DFT results

compound & symmetry & system & method & theoretical electronic band gap [eV] & experimental value \\
\hline
D019 Fe$_3$Ga & - & (10$\bar{1}$0) slab, 13.2 Å thick & HSE & 0.00 & - \\
triclinic As3 Be2 P1 Pb1 Sn1 & P1, No. 1 & - & HSE & 0.61 & - \\
orthorhombic Ru1 Si1 Ta1 & Pnma, No. 62 & - & GGA-PBEsol & 0.00 & Ru1 Si1 Ta1 (Ima2): band gap = 0 eV (a metal, no gap) \\
monoclinic Ru1 Zr5 & C2/m, No. 12 & - & r²SCAN & 0.00 & - \\
monoclinic Ba1 Se2 Te1 & C2/c, No. 15 & (001) slab, 10.8 Å thick & HSE & 1.35 & - \\
orthorhombic Pb4 Se5 Sn1 & Immm, No. 71 & (100) slab, 6.4 Å thick & AM05 & 0.00 & - \\
Si5C3 & P3m1 & (11-20) surface, 6.3 Å film & HSE & 0.18 & - \\
monoclinic scandium(III) selenide & P2$_1$/m, No. 11 & (010) slab, 13.3 Å thick & GGA-PBEsol & 1.03 & bulk Sc2Se3 (Fddd): band gap = 2.13 eV \\
tetragonal Hf5 Te4 & I4/m, No. 87 & (101) slab, 14.1 Å thick & SOGGA & 0.00 & - \\
monoclinic Ag1 Al3 Ga4 & C2/m, No. 12 & (010) slab, 5.8 Å thick & HSE12s & 0.00 & - \\
hexagonal Hf6 P1 Si2 & P$\bar{6}$2m, No. 189 & (10$\bar{1}$0) slab, 12.4 Å thick & HSE & 0.00 & - \\
monoclinic ordered Sc$_{0.75}$Ga$_{0.25}$N & C2/m, No. 12 & (010) slab, 4.7 Å thick & HSE12+SOC & 1.78 & - \\
monoclinic Al2 Fe9 In10 & C2, No. 5 & - & HSE03 & 0.00 & - \\
rhombohedral Au1 Cu3 In1 Sb1 & R3m, No. 160 & - & HSE & 0.00 & - \\
tetragonal Au1 Pd3 & I4/mmm, No. 139 & (100) slab, 5.9 Å thick & HSE & 0.00 & - \\
monoclinic C4 Cr1 Hf2 Ti1 & C2/m, No. 12 & (010) slab, 6.3 Å thick & HSE & 0.00 & - \\